CoCrBr4 (P21212)
functional: r2SCAN+U+rVV10
enthalpy of formation: -0.8 eV/atom

LiMg3Mn2Te6 (#1)
functional: r2SCAN
enthalpy of formation: -0.8 eV/atom

hexagonal Bi2Ge2Te5
functional: r2SCAN+rVV10
enthalpy of formation: -0.1 eV/atom
experiment: formation enthalpy = -210 kJ/mol (powder, 298 K, EMF of concentration cells)

ClMg2N (#166)
functional: r2SCAN
enthalpy of formation: -1.3 eV/atom